Computed values

* KSn<sub>2</sub>AsF<sub>2</sub> (P-6m2), P = 2 GPa: DFT-PBEsol lattice constant a 3.785 Å, lattice constant c 10.09 Å, density 5.166 g/cm³, mean distance to the nearest neighbour 2.741 Å
* Ge<sub>2</sub>Y<sub>2</sub>Te<sub>5</sub> (P-3m1), under biaxial strain of +3% in the (0001) plane, other dimensions fixed: rev-vdW-DF2 mean distance to the nearest neighbour 3.029 Å, shortest distance from Ge to its first shell of neighbours 3.046 Å, longest distance from Ge to its first shell of neighbours 3.077 Å
* LiTiWO5 (Amm2): CHGNet 0.3.0 (machine-learned potential) volume 12.1 Å³ per atom
* IrCo<sub>2</sub>NiGe<sub>2</sub> (P-4m2): DFT-PBE formation energy -0.06 eV per atom
* VSi<sub>3</sub>C<sub>4</sub> (P3m1): MACE-MPA-0 (machine-learned potential) (remark: without LO-TO splitting) highest zone-center phonon 808 cm⁻¹
* SmMn<sub>2</sub>Si<sub>2</sub> (I4/mmm), biaxially strained by -3% in the (001) plane: MACE-MPA-0 (machine-learned potential) lowest optical phonon at the zone centre (negative if imaginary) 151.3 cm⁻¹
* YScAlN<sub>3</sub> (C2/m), P = 3 GPa: DFT-PBE hole mass (harmonic mean over directions) 0.409 m_e
* Ga<sub>2</sub>SeS (P6<sub>3</sub>mc), biaxially strained by -0.5% in the (0001) plane: r2SCAN+D4 hole mass (harmonic mean over directions) 0.420 m_e, energy relative to the unstrained cell 0.504 meV/atom, mean in-plane stress, positive in tension -0.726 GPa
* TaMoSe<sub>4</sub> (P-6m2), +2% [11-20] uniaxial strain: PBE+D3(BJ) computed band gap 0.00 eV
* half-Heusler NiMnSb (F-43m): DFT-PBE elastic Debye temperature 328.7 K; vs expt.: Debye temperature = 312 K (bulk, from wave vector dependent scattering, inelastic neutron scattering)
* Mo<sub>3</sub>ReTe<sub>8</sub> (Pmm2): DFT-PBEsol density of states within about 0.4 eV of the Fermi level 0.237 states/eV per atom
* Mn2Co3Pt (Cmmm): DFT-PBEsol formation energy 0.06 eV per atom
* CdZnSSe (Pmm2), -0.8% [001] uniaxial strain: DFT-PBE (remark: doubtful) static dielectric constant 10.8
* La<sub>3</sub>ScO<sub>6</sub> (Cm): DFT-r2SCAN mean distance from the Sc site to its 7 nearest neighbours 2.517 Å
* CoFe (P-3m1), under biaxial strain of -1.5% in the (10-10) plane, other dimensions fixed: DFT-PBEsol (remark: doubtful) density of states within about 0.4 eV of the Fermi level 1.332 states/eV per atom, largest spin moment on one atom 1.329 μB, energy relative to the unstrained cell 9.172 meV/atom, mean in-plane stress, positive in tension -9.128 GPa; vs expt.: unstrained Fe0.5Co0.5 (B2, Pm-3m): ordered moment = 3 μB (for Fe, ordered alloy, approximate value, polarised neutron diffraction)
* NaZnCO<sub>3</sub>F (P-6m2), P = 2 GPa: DFT (LDA) (remark: doubtful) hole mass (harmonic mean over directions) 2.465 m_e
* L11 CoPt: DFT-PBEsol magnetic moment 1.07 μB per atom; vs expt.: CoPt (tetragonal, P4/mmm): saturation moment per atom = 1.18 μB
* Sc<sub>5</sub>In<sub>2</sub>GaN<sub>8</sub> (Cm), +1.5% [100] uniaxial strain: LAK hole mass (harmonic mean over directions) 0.773 m_e
* dhcp Pd: PET-OMat-S (machine-learned potential) volume 15.4 Å³ per atom; vs expt.: Pd (Fm-3m): volume = 14.75 Å³/atom (diffraction)
* Ca<sub>2</sub>AgBiO<sub>4</sub> (Pmc2<sub>1</sub>): DFT-PBEsol density 6.630 g/cm³, mean distance to the nearest neighbour 2.222 Å, lattice constant a 3.328 Å, lattice constant b 11.64 Å, lattice constant c 5.963 Å, mean distance from the Ca site to its 5 nearest neighbours 2.402 Å
* SnSi<sub>2</sub>O<sub>6</sub> (C2/c), under biaxial strain of +1% in the (100) plane, other dimensions fixed: rigid-ion Morse (force field) energy relative to the unstrained cell 2.434 meV/atom, mean in-plane stress, positive in tension 3.132 GPa
* Nb2WMoS8 (Pmm2), +3% biaxial strain in the (010) plane: GFN1-xTB (tight binding) (remark: doubtful: it relaxed to a cell whose proportions differ from the given one's by over 8%) volume 17.3 Å³ per atom
* MgZn<sub>7</sub>O<sub>8</sub> (P3m1), biaxially strained by -1% in the (0001) plane: rigid-ion Morse (force field) energy relative to the unstrained cell 1.377 meV/atom, mean in-plane stress, positive in tension -1.925 GPa
* P-Cu<sub>2</sub>WS<sub>4</sub>, biaxially strained by +3% in the (001) plane: DFT (LDA) mean electronic relative permittivity 6.325
* wolframite-type ScTaO<sub>4</sub>, -1% [100] uniaxial strain: DFT-PBE lattice constant a 4.785 Å, lattice constant b 5.774 Å, lattice constant c 5.167 Å, density 6.746 g/cm³, mean distance to the nearest neighbour 1.968 Å, shortest distance from Sc to its first shell of neighbours 2.088 Å
* Ta<sub>2</sub>NbCo<sub>9</sub> (P-3m1), +3% [11-20] uniaxial strain: DFT-PBEsol volume 11.7 Å³ per atom
* MnFeNi<sub>2</sub> (I-4m2), biaxially strained by +1.2% in the (001) plane: DFT-PBEsol (remark: not the ground state) lattice constant a 3.535 Å, lattice constant c 7.228 Å, density 8.391 g/cm³, mean distance to the nearest neighbour 2.499 Å, shortest distance from Fe to its first shell of neighbours 2.499 Å, longest distance from Fe to its first shell of neighbours 2.528 Å
* IrPtNi<sub>6</sub>Si<sub>8</sub> (Pm): PET-OMat-S (machine-learned potential) bulk modulus 171 GPa
* Sn4Se3STe4, sheet, +2% biaxial strain in its plane: r2SCAN+D3(BJ) (remark: doubtful) work function 5.82 eV
* TaRuRhCo (Pmmm): r2SCAN+rVV10 volume 13.6 Å³ per atom
* MgZnO2 (P3m1), -3% uniaxial strain along [0001], other dimensions held: DFT-PBEsol (remark: without LO-TO splitting) highest zone-center phonon 565 cm⁻¹
* Co<sub>4</sub>Pt<sub>3</sub>Pd (Pmmm), P = 16 GPa: revTPSS magnetic moment 1.09 μB per atom